When Ni5Fe4Mn (P4/m) is calculated with DFT (r2SCAN), the cell parameter a is 5.730 Å, the c-axis lattice parameter is 3.475 Å, the ρ_calc is 8.322 g/cm³, the average nearest-neighbor distance is 2.470 Å and the shortest interatomic distance d_min is 2.460 Å.
When CaMgLa2 (P4mm) is calculated with DFT (r2SCAN), the cell parameter a is 3.758 Å and the c-axis lattice parameter is 9.993 Å.
When substitutional Ta on the Sn site (site 1 of 2) in Sn3Ca2O8 (C2/m) (1 of 6 replaced) is calculated with DFT (r2SCAN), the cell parameter a is 11.33 Å, the cell parameter along the b axis is 6.440 Å, the c-axis lattice parameter is 5.325 Å, the mean distance between the dopant and its 6 nearest neighbours is 2.013 Å and the volumetric strain based on volume per atom is 0.848 %.
We ran DFT (r2SCAN) on Al5In3N8 (Cm) and found that its cell parameter a is 12.01 Å, its cell parameter along the b axis is 3.250 Å and its c-axis lattice parameter is 11.37 Å.
When a (100) film of Rb2CdF2Cl2 (about 9 Å thick (on the ordered crystal's own axes)) is calculated with DFT (PBEsol), the cell parameter a is 4.573 Å, the cell parameter along the b axis is 15.68 Å, the average nearest-neighbor distance is 2.481 Å and the thickness between the outermost atoms is 7.254 Å.
When substitutional Te on the Se site (site 3 of 3) in Sr4SSe3 (P2/c) (1 of 12 replaced) is calculated with DFT (r2SCAN), the cell parameter a is 7.651 Å, the cell parameter along the b axis is 8.840 Å, the c-axis lattice parameter is 7.650 Å, the mean distance between the dopant and its 6 nearest neighbours is 3.208 Å and the volumetric strain based on volume per atom is 1.482 %.
When Pb substituting for Na in K3NaCu2As2 (Pm) (1 in 4) is calculated with DFT (r2SCAN), the cell parameter a is 6.212 Å, the cell parameter along the b axis is 5.591 Å, the c-axis lattice parameter is 6.245 Å, the mean distance between the dopant and its 14 nearest neighbours is 3.512 Å and the volumetric strain based on volume per atom is 0.597 %.
We ran DFT (r2SCAN) on ZnCuLa2Si2 (P-6m2) and found that its cell parameter a is 4.194 Å and its c-axis lattice parameter is 8.695 Å.
When substitutional I on the S site (site 1 of 2) in Cd2SSe (I212121) (1 of 8 replaced) is calculated with DFT (r2SCAN), the cell parameter a is 6.086 Å, the cell parameter along the b axis is 6.072 Å, the c-axis lattice parameter is 24.29 Å, the mean distance between the dopant and its 4 nearest neighbours is 3.008 Å and the volumetric strain based on volume per atom is 3.687 %.
We ran DFT (r2SCAN) on substitutional Ti on the Si site in AlB2-type yttrium disilicide (1 of 24 replaced) and found that its cell parameter a is 4.092 Å, its c-axis lattice parameter is 3.986 Å, its mean distance between the dopant and its 3 nearest neighbours is 2.392 Å and its volumetric strain based on volume per atom is 0.972 %.
We ran DFT (r2SCAN) on substitutional Ga on the Zr site in K2NiF4-type ZrBa2O4 (1 of 5 replaced) and found that its cell parameter a is 4.163 Å, its c-axis lattice parameter is 13.42 Å, its mean distance between the dopant and its 6 nearest neighbours is 2.036 Å and its volumetric strain based on volume per atom is -1.955 %.
We ran DFT (r2SCAN) on substitutional Au on the Co site (9-fold site) in ZnCoZr (P31m) (1 of 9 replaced) (remark: doubtful) and found that its cell parameter a is 7.024 Å, its c-axis lattice parameter is 3.311 Å, its mean distance between the dopant and its 9 nearest neighbours is 2.788 Å and its volumetric strain based on volume per atom is 3.621 %.
We ran DFT (PBEsol) on SnGe4Se3Te2 (P1) and found that its cell parameter a is 4.067 Å, its cell parameter along the b axis is 4.067 Å and its c-axis lattice parameter is 17.16 Å.
When Ga substituting for Ge (site 2 of 2) in Sn2GeSi5 (P3m1) (1 in 6) is calculated with DFT (r2SCAN), the cell parameter a is 4.042 Å, the c-axis lattice parameter is 26.94 Å, the mean distance between the dopant and its 4 nearest neighbours is 2.449 Å and the volumetric strain based on volume per atom is -0.100 %.
We ran DFT (r2SCAN) on Bi substituting for Sn (site 1 of 2) in Si2GeSn (R3m) (1 in 8) and found that its cell parameter a is 4.103 Å, its c-axis lattice parameter is 40.30 Å, its mean distance between the dopant and its 4 nearest neighbours is 2.674 Å and its volumetric strain based on volume per atom is 0.864 %.
When CoSc2Mg (P4/mmm) is calculated with DFT (r2SCAN), the cell parameter a is 3.193 Å and the c-axis lattice parameter is 7.760 Å.
We ran r²SCAN+rVV10 on substitutional S on the Se site (next to 1 Li and 3 Zn) in ZnTlLiSe2 (P3m1) (1 of 12 replaced) and found that its cell parameter a is 4.119 Å, its c-axis lattice parameter is 7.903 Å, its mean distance between the dopant and its 4 nearest neighbours is 2.421 Å and its volumetric strain based on volume per atom is -0.982 %.
We ran DFT (r2SCAN) on TiSiC2 (P-4m2) and found that its cell parameter a is 3.189 Å and its c-axis lattice parameter is 4.617 Å.
We ran DFT (PBEsol) on substitutional Sc on the Ti site (site 1 of 2) in CrV2Ti3C6 (C2/m) (1 of 6 replaced) and found that its cell parameter a is 15.41 Å, its cell parameter along the b axis is 2.967 Å, its c-axis lattice parameter is 5.172 Å, its mean distance between the dopant and its 6 nearest neighbours is 2.188 Å and its volumetric strain based on volume per atom is 1.536 %.
We ran HSE06+D3 on ZrHfS4 (C2/c) and found that its cell parameter a is 12.04 Å, its cell parameter along the b axis is 7.277 Å, its c-axis lattice parameter is 6.303 Å, its ρ_calc is 4.788 g/cm³, its average nearest-neighbor distance is 2.536 Å and its angle β between the conventional lattice vectors a and c is 90.01 °.
When Sn2Ge5 (P1) is calculated with DFT (r2SCAN), the cell parameter a is 4.199 Å, the cell parameter along the b axis is 9.390 Å and the c-axis lattice parameter is 10.28 Å.
We ran hybrid DFT (HSE06) on substitutional P on the O site in zircon lutetium orthovanadate (4.17% P substitution) and found that its cell parameter a is 7.128 Å, its c-axis lattice parameter is 6.262 Å, its mean dopant–nearest-neighbour distance is 2.105 Å and its volumetric strain based on volume per atom is 3.494 %.
When lithium carbodiimide (I4/mmm) is calculated with DFT (r2SCAN), the cell parameter a is 3.643 Å, the c-axis lattice parameter is 8.715 Å, the ρ_calc is 1.548 g/cm³, the average nearest-neighbor distance is 1.559 Å and the shortest interatomic distance d_min is 1.230 Å. As measured, it has a = 3.687, c = 8.668 Å (X-ray diffraction) and a density of 1.51 g/cm³ (tetragonal).
We ran DFT (r2SCAN) on substitutional Sn on the In site (site 2 of 3) in GaIn3Cu2 (P-4m2) (1 of 12 replaced) and found that its cell parameter a is 4.371 Å, its c-axis lattice parameter is 6.184 Å, its mean distance between the dopant and its 4 nearest neighbours is 2.708 Å and its volumetric strain based on volume per atom is 0.414 %.
When substitutional La on the Gd site (site 2 of 3) in B-type gadolinia (1 of 12 replaced) is calculated with DFT (PBEsol), the cell parameter a is 14.03 Å, the cell parameter along the b axis is 3.564 Å, the c-axis lattice parameter is 8.738 Å, the mean distance between the dopant and its 7 nearest neighbours is 2.457 Å and the volumetric strain based on volume per atom is 1.373 %.
We ran DFT (r2SCAN) on substitutional Br on the Te site in kotulskite (palladium monotelluride) (1 of 24 replaced) and found that its cell parameter a is 4.177 Å, its c-axis lattice parameter is 5.749 Å, its mean distance between the dopant and its 6 nearest neighbours is 2.885 Å and its volumetric strain based on volume per atom is -0.050 %.
We ran hybrid DFT (HSE06) on Pb6S3Se2Te (P-3m1) and found that its cell parameter a is 4.330 Å and its c-axis lattice parameter is 21.24 Å.
When As substituting for Se in MgCu2SnSe4 (I-4) (1 in 16) is calculated with DFT (r2SCAN), the cell parameter a is 5.733 Å, the c-axis lattice parameter is 11.67 Å, the mean distance between the dopant and its 4 nearest neighbours is 2.458 Å and the volumetric strain based on volume per atom is -0.123 %.
When substitutional Pt on the Mg site in cubic magnesium peroxide (25% Pt substitution) is calculated with DFT (r2SCAN), the cell parameter a is 4.896 Å, the mean distance between the dopant and its 6 nearest neighbours is 1.956 Å and the volumetric strain based on volume per atom is 3.860 %.
We ran DFT (r2SCAN) on MnLa2MgC (P4/mmm) and found that its cell parameter a is 5.511 Å and its c-axis lattice parameter is 3.892 Å.
We ran DFT (r2SCAN) on SnGe6Si (R3m) and found that its cell parameter a is 4.077 Å and its c-axis lattice parameter is 39.96 Å.
When substitutional Ti on the In site in In2Au (Fm-3m) (6.25% Ti substitution) is calculated with DFT (r2SCAN), the cell parameter a is 6.531 Å, the mean distance between the dopant and its 4 nearest neighbours is 2.721 Å and the volumetric strain based on volume per atom is -1.706 %.